[r²SCAN] α-Ti, (101̄1) facet, 11.0 Å film: work function Φ = 3.9 eV [measured: Ti (P63/mmc): work function 4.33 eV]
[PET-OMat-S (machine-learned potential)] Al₄Zr₂C₅ (space group R3̄m), Mn incorporated on the Al sublattice (site 1 of 2), 1 in 12: substitution energy = 0.9 eV
[HSE] MnAl₂Ge (space group Cmcm), (001) facet, 7.9 Å film: theoretical band gap = 0.0 eV
[r²SCAN] CuFeBr3I (space group P1), Se substituting for Br (site 2 of 3), 1 in 12: maximum spin magnetic moment on a single atom = 3.758 μB
[GGA-PBEsol] Cu2SiS3, (010) film, about 11 Å thick (on the ordered crystal's own axes): E_vac − E_CBM = 4.4 eV
[GGA-PBEsol] Sr2FeO3F (space group I4mm), neutral Sr vacancy (next to 4 F and 5 O), 28-atom cell, from the pure elements: formation enthalpy = 5.4 eV
[LDA] In2SnGeTe4 (space group P2/m), Si substituting for Ge, 1 in 4: substitution energy = 0.6 eV
[r²SCAN] Mg₂WRh₃ (space group P4/mmm), Au incorporated on the Rh sublattice (next to 8 Mg and 4 Rh), 1 in 12: substitution energy = -0.5 eV